Simulation summary

| formula | symmetry | system | theory | computed minimum direct band gap [eV] | expt. |
|---|---|---|---|---|---|
| ordered Ge₀.₅Si₀.₅O₂ | Cmmm, no. 65 | - | HSE | 4.952 | - |
| Al₄N₃F₃ | C2, no. 5 | (100) surface, 8.1 Å thin film | PBE0@PBE | 3.595 | - |
| tetragonal silver thiogallate | - | (110) surface, 8.0 Å thin film | revPBE | 1.900 | bulk AgGaS2 (I-42d): band gap 2.7 eV (77 K, photoluminescence excitation) |
| WS₂ (tungsten disulfide) | P6₃/mmc, no. 194 | - | HSE | 2.325 | smallest direct gap 2.0 eV (300 K, A exciton transition energy, exciton binding not added) |